crystal, space group, case, functional, remark, result, lab value
MgB2GeO6, R-3, -, TASK, -, electron band mass 1.04 m₀, -
ZrZnCu, P-6m2, -, r²SCAN+rVV10, -, atomic volume 15.7 A^3/atom, -
CrB-type NbB, Cmcm, -, r²SCAN, -, atomic volume 11.4 A^3/atom, volume = 11.39 Å³/atom (diffraction)
PtSSe, P3m1, -, optB88-vdW, -, atomic volume 20.3 A^3/atom, -
LaCu2P2, P-3m1, -, HSE, doubtful: it includes the strain energy of another functional's geometry, formation energy from the elements -0.76 eV per atom, -
ZrRh2Au, P4/mmm, lattice fixed to that of ZrRh2Cu, HSE, -, min. optical phonon freq. at Γ (imag. as negative) 140.6 cm^-1, -
TaNiGe2, P4/mmm, -, GGA-PBEsol, doubtful: the cell is unstable against strain in DFT, elastic modulus C11 67.31 GPa; elastic modulus C12 273.7 GPa; elastic modulus C13 162.1 GPa; elastic modulus C33 205.1 GPa; elastic modulus C44 31.38 GPa, -
TaIr2In, I4/mmm, -, BLYP, -, formation energy from the elements -0.32 eV per atom, -
In4SSeTe4, Pm, lattice fixed to that of Sb4SSeTe4, rev-vdW-DF2, -, calculated electronic band gap 0.00 eV, -
Pt2Si, I4/mmm, under biaxial strain of +1.2% in the (100) plane, PET-OMAD-S (machine-learned potential), without LO-TO splitting, highest phonon wavenumber at q = 0 (without LO–TO splitting) 337 cm^-1, -
TiTaNb, P3m1, -, GGA-PBEsol, -, min. optical phonon freq. at Γ (imag. as negative) 124.7 cm^-1; ab-plane electron-phonon resistivity at 300 K 62.26 uOhm cm; c-axis electron-phonon resistivity at 300 K 35.15 uOhm cm; e-ph coupling constant 1.270; mean free path le of conduction electrons at 300 K 1.665 nm, "TiTaNb (alloy, Im-3m): electron–phonon coupling constant = 0.91 (by McMillan's formula, from measured Tc and Debye temperature)"
NbAgCo4, F-43m, -, BEEF-vdW, doubtful, atomic volume 13.0 A^3/atom, -
Ba2IrZnN, P4/mmm, +1% [110] uniaxial strain, HISS, -, DOS near EF (about ±0.2 eV) 0.420 states/eV per atom; total energy per atom referenced to zero strain 0.225 meV atom⁻¹; uniaxial normal stress (compression negative) 0.350 GPa, -
Zr8Co2CuNi, P422, -, PET-OMat-S (machine-learned potential), -, formation energy from the elements -0.23 eV per atom, -
Hf2SnVO8, Cmm2, -, r²SCAN, -, maximum local spin moment 0.876 μ_B, -
Hf4CN3, Pmmm, -, HISS, -, calculated electronic band gap 0.00 eV, -
Al3P2As, Cm, -, MACE-MPA-0 (machine-learned potential), -, formation energy from the elements -0.58 eV per atom, -
VMoS4, Pm, lattice fixed to that of ZrMoS4, HISS+SOC, -, DOS near EF (about ±0.2 eV) 0.196 states/eV per atom, -
CsNaAg2Se2, P-3m1, -, r²SCAN, -, formation energy from the elements -0.78 eV per atom, -
LaCuS2, P3m1, at 3 GPa, r²SCAN, -, length of lattice vector a 4.043 angstrom; lattice parameter c 6.175 angstrom; volumetric mass density 5.065 g/cm^3; mean nearest-neighbour distance 2.430 angstrom; shortest bond length from Cu to its first coordination sphere 2.259 angstrom; longest Cu–neighbour distance in the first coordination sphere 2.417 angstrom, "LaCuS2 (monoclinic, P21/c) at ambient pressure: density = 5.3 g/cm³ (single crystal, X-ray density)"
ordered ScGa0.5Al1.5, R-3m, -, WC+SOC, -, DOS near EF (about ±0.2 eV) 0.581 states/eV per atom, -
B3P2N, P3m1, -, HSE, -, "elastic modulus C13 62.67 GPa; elastic modulus C33 554.6 GPa; elastic modulus C44 166.1 GPa; ν_VRH 0.204; theoretical Vickers hardness (Hv, empirical model) 23.02 GPa; longitudinal acoustic velocity (polycrystalline average) 11.48 km s⁻¹", -
Rh3Ga, Fmmm, -, HSE, -, atomic volume 13.6 A^3/atom, -
Zr2MoWGe4Si4, C222, -, DFT-LDA, -, DOS near EF (about ±0.4 eV) 0.263 states/eV per atom, -
CsNO3, R32, -, vdW-DF-cx, -, min. optical phonon freq. at Γ (imag. as negative) -74.45 cm^-1, -
MgNiZn, Imma, -, PET-OMat-S (machine-learned potential), -, min. optical phonon freq. at Γ (imag. as negative) 90.71 cm^-1, -
AlTaO4, C2/m, -, optB86b-vdW, doubtful: it includes the strain energy of another functional's geometry, formation energy from the elements -3.15 eV per atom, -
Cu2CaGeSe4, I-42m, -, DFT-LDA, -, atomic volume 23.0 A^3/atom, -
Y2ZnIn, P4/mmm, -, rev-vdW-DF2, -, DOS near EF (about ±0.4 eV) 0.690 states/eV per atom, -
Cu3AsSe4, I-42m, -, TM, -, DOS near EF (about ±0.4 eV) 0.341 states/eV per atom, -
TiSi3C4, P3m1, -, PET-OMAD-S (machine-learned potential), -, atomic volume 11.0 A^3/atom, -
Ag2Na3H5, C2/m, lattice fixed to that of K2Na3H5, DD-RSH-CAM, -, calculated minimum direct band gap 3.251 eV, -